DFT results

crystal & symmetry & system & lab value & method & remark & volume per atom [Å³/atom] \\
\hline
monoclinic CsTaSb$_{2}$O$_{8}$ & C2/m, no. 12 & - & - & r²SCAN & - & 19.5 \\
cubic Co$_{3}$CuO & Pm$\bar{3}$m, no. 221 & - & - & LDA & - & 9.8 \\
cubic perovskite SrNbO$_{3}$ & Pm$\bar{3}$m, no. 221 & at a pressure of 10 GPa & SrNbO3 (Pnma) at ambient pressure: volume 13.07 Å³/atom (diffraction) & r²SCAN & - & 12.6 \\
rhombohedral Sn$_{2}$GeSi & R3m, no. 160 & - & - & PBEsol & - & 27.8 \\
PdCoNiAuIn6 & Pm & +1.5% biaxial strain in the (001) plane & - & PBEsol & - & 19.3 \\
Si3As4 & P-43m & - & - & r²SCAN & - & 21.6 \\
In8As7Sb & R3 & -1.5% uniaxial strain along [11-20] & - & PBEsol & - & 26.1 \\
monoclinic Pb$_{4}$SSe$_{2}$Te & P2/m, no. 10 & - & - & PBEsol & - & 29.0 \\
ζ-Ta$_{4}$C$_{3}$ & R$\bar{3}$m, no. 166 & - & - & SevenNet-l3i5 (machine-learned potential) & - & 12.4 \\
tetragonal MgPb$_{4}$SSe$_{4}$ & I4/m, no. 87 & at a pressure of 3 GPa & - & HSE06 & - & 25.8 \\
V5Ga4 & I4/mmm & - & - & PBEsol & - & 13.9 \\
Ga4BP5 & I-4m2 & - & - & SCAN+rVV10 & - & 18.2 \\
LaY2Co2B2O3 & I4/mmm & - & - & SOGGA & - & 12.2 \\
trigonal Sn$_{3}$Se$_{2}$Te$_{4}$ & P$\bar{3}$m1, no. 164 & - & - & rVV10 & - & 30.4 \\
tetragonal Rb$_{2}$O$_{8}$IBr & I$\bar{4}$m2, no. 119 & - & - & SG4 & - & 20.1 \\
monoclinic Nb$_{4}$Ni$_{3}$Ir$_{5}$ & Pm, no. 6 & - & - & r²SCAN & - & 14.7 \\
HfZrO6 & Pm & - & - & r2SCAN+D3(BJ) & - & 11.3 \\
rhombohedral In$_{4}$AsSb$_{3}$ & R3m, no. 160 & - & - & r²SCAN & - & 33.5 \\
PrBiSe3 & Cmcm & - & - & PBEsol & - & 27.0 \\
trigonal TiZr$_{3}$SSe$_{7}$ & P3m1, no. 156 & - & - & r2SCAN+D3(BJ) & - & 24.3 \\
tetragonal BaIn$_{6}$Pb$_{2}$ & P4/mmm, no. 123 & - & - & r²SCAN & - & 30.4 \\
cubic Fr$_{2}$AgCl$_{6}$ & Fm$\bar{3}$m, no. 225 & - & - & PBEsol & - & 29.7 \\
tetragonal UNiGa$_{5}$ & P4/mmm, no. 123 & - & volume 17.32 Å³/atom (diffraction) & HSE06 & not the ground state; doubtful: the cells may be in different spin or electronic states, so their differences needn't come from the stated change & 17.4 \\
BaTeF6 & C2/m & - & BaTeF6 (Fdd2): volume 16.11 Å³/atom (diffraction) & r²SCAN & - & 25.3 \\
monoclinic Ag$_{4}$AlGa$_{3}$Te$_{8}$ & C2, no. 5 & - & - & PBEsol & - & 29.8 \\
tetragonal Ba$_{2}$FeF$_{6}$ & I4/mmm, no. 139 & - & - & PBEsol & - & 14.9 \\
monoclinic Hf$_{4}$Pt$_{3}$Co & Pm, no. 6 & - & - & HSE06 & - & 17.9 \\
Li2BaSnO4 & I-42m & - & - & PBEsol & - & 13.8 \\
orthorhombic Na$_{2}$PbI$_{4}$ & Imma, no. 74 & Imma configuration, 46% heteroatomic pairs & - & r²SCAN & - & 39.0 \\
NaClF & I4/mmm & +1.6% biaxial strain in the (110) plane & - & HSE06 & - & 18.2 \\
FeCoNi4 & Pmmm & - & - & PBEsol & - & 10.5 \\
β1-Cu3Al & Fm-3m & +1% uniaxial strain along [111] & - & LDA & - & 11.7 \\